YAg3S3 [R-3] by r2SCAN → r2SCAN band gap without spin-orbit coupling 1.71 eV
potassium lithium plutonium bromide (KLiPuBr5) [No. 15] by r2SCAN+U → VBM-referenced center of mass of the occupied Br 4p partial DOS -1.92 eV
Na3Rb2IO6 [No. 12] by r2SCAN → per-atom electron population of the occupied Rb(4p) states 5.9, VBM-referenced center of mass of the occupied Rb 4p partial DOS -9.73 eV, per-atom electron population of the occupied I(5p) states 1.5, VBM-referenced center of mass of the occupied I 5p partial DOS -5.34 eV, per-atom electron population of the occupied O(2p) states 5.1, VBM-referenced center of mass of the occupied O 2p partial DOS -1.69 eV
RbTlCuBr6 [P1] by HSE06 → magnitude of the largest Cu magnetic moment within atomic spheres 0.57 μB
Sr3UO14Te4 [No. 15] by r2SCAN → Pugh's ductility index (B/G) 1.46, longitudinal wave velocity 3.47 km s⁻¹, shear sound velocity 2.07 km s⁻¹, average sound velocity 2.29 km s⁻¹, Debye temperature θD 263 K, κL,min 0.63 W m⁻¹ K⁻¹
ScCuCaTe2S [No. 63] by r2SCAN → energy above the convex hull 70 meV/atom, cohesive energy (E_coh) 4.32 eV atom⁻¹, D_calc 5.11 g cm⁻³, SOC-corrected formation energy -1.394 eV atom⁻¹
K2Mg3SiAs4 [C222] by r2SCAN+rVV10 → mean atomic volume 25 Å^3/atom
La5CoIn2 intermetallic [No. 55] by r2SCAN → per-atom electron population of the occupied La(5d) states 2.2, occupied La 5d band centre relative to EF -1.31 eV, per-atom electron population of the occupied La(4f) states 0.1, occupied La 4f band centre relative to EF -1.07 eV, per-atom electron population of the occupied Co(3d) states 7.9, occupied Co 3d band centre relative to EF -1.76 eV
Ni2VTe2Se [P21/m] by r2SCAN+rVV10 → per-atom electron population of the occupied Ni(3d) states 8.9, occupied Ni 3d band centre relative to EF -2.13 eV, per-atom electron population of the occupied V(3d) states 3.9, occupied V 3d band centre relative to EF -2.03 eV, per-atom electron population of the occupied Te(5s) states 1.8, occupied Te 5s band centre relative to EF -11.73 eV
La2Pt3Zn4Ga intermetallic [No. 115] by r2SCAN → free-carrier plasma frequency 4.39 eV, r.m.s. Fermi speed 5.43 ×10⁵ m/s, λ × ρ0 14.6 ×10⁻¹⁶ Ω m², lowest plasma frequency ωp 2.80 eV, maximum plasma frequency 5.00 eV, best-axis ρλ 11.2 ×10⁻¹⁶ Ω m²
vanadium iron boride (V2Fe21B6) [No. 225] by r2SCAN → mean atomic volume 10 Å^3/atom
silver copper fluoride (AgCu2F8) [No. 23] by r2SCAN → average Ag Bader charge 1.37 e, average Cu Bader charge 1.60 e, average F Bader charge -0.57 e
La6NiRh2 intermetallic [No. 14] by r2SCAN → per-atom electron population of the occupied La(5d) states 2.2, occupied La 5d band centre relative to EF -1.66 eV, per-atom electron population of the occupied La(4f) states 0.2, occupied La 4f band centre relative to EF -1.78 eV, per-atom electron population of the occupied Ni(3d) states 8.8, occupied Ni 3d band centre relative to EF -2.37 eV
CaLaPt2As2 [P-3m1] by r2SCAN → Ca 3d contribution to N(EF) in states per eV per Ca atom 0.10, La 5d contribution to N(EF) in states per eV per La atom 0.16, La 4f contribution to N(EF) in states per eV per La atom 0.043, Pt 5d contribution to N(EF) in states per eV per Pt atom 0.20, As 4s contribution to N(EF) in states per eV per As atom 0.018, As 4p contribution to N(EF) in states per eV per As atom 0.23
HfIrAl [Pnma] by r2SCAN → ħω_p (intraband, unscreened) 3.50 eV, smallest principal Drude plasma energy ħω_p 2.89 eV, lowest plasmon frequency 19.01 eV, percentage of solar radiation absorbed by an opaque slab 45 %, visible light transmittance of a 10 nm film 26 %, hyperbolic spectral bandwidth Δ(ħω) 0.00 eV
Ba2MnF6 [P-3m1] by GW (G₀W₀@r2SCAN) → theoretical Eg^dir 7.89 eV, theoretical energy gap including spin-orbit interaction 7.88 eV, Z_VBM 0.78, spectral weight of the quasiparticle peak at the CBM 0.86
CrZr2Se4 [C2/m] by r2SCAN → theoretical band-gap energy 0.0 eV
Ba2HBr2F [P-4m2] by r2SCAN+rVV10 → energy separation ΔE to the next valence band 0.98 eV
Rb2CeB2O6 [No. 166] by r2SCAN shifted to the HSE06 gap → direct absorption edge (α = 1 μm⁻¹) 3.34 eV, theoretical optical absorption onset relative to Eg 0.22 eV, direct absorption edge (α = 10 μm⁻¹) 3.88 eV, direct contribution to the absorption coefficient at 589 nm 0.00 per μm, photovoltaic efficiency limit of a 0.5 μm film from direct optical transitions 1.9 %
C10H16Ag2I4N4 [No. 2] by r2SCAN+rVV10 → mean atomic volume 13 Å^3/atom [experimental value: volume = 13.15 Å³/atom (293 K, diffraction)]
ScZrNiRu [F-43m] by r2SCAN → average Sc Bader charge 1.51 e, average Zr Bader charge 1.46 e, average Ni Bader charge -1.10 e, average Ru Bader charge -1.88 e
C4H14F2N2O10P2U2 [No. 2] by r2SCAN+rVV10 shifted to the HSE06 gap → direct absorption edge (α = 1 μm⁻¹) 4.59 eV, theoretical optical absorption onset relative to Eg 0.11 eV, direct absorption edge (α = 10 μm⁻¹) 4.72 eV, direct contribution to the absorption coefficient at 589 nm 0.00 per μm, photovoltaic efficiency limit of a 0.5 μm film from direct optical transitions 0.0 %
goosecreekite (CaAl2Si6O16·5H2O) by r2SCAN → effective mass of electrons 0.52 m_e
BiCoP2O8 [No. 164] by r2SCAN+U → theoretical Eg^dir 1.18 eV, theoretical energy gap including spin-orbit interaction 1.06 eV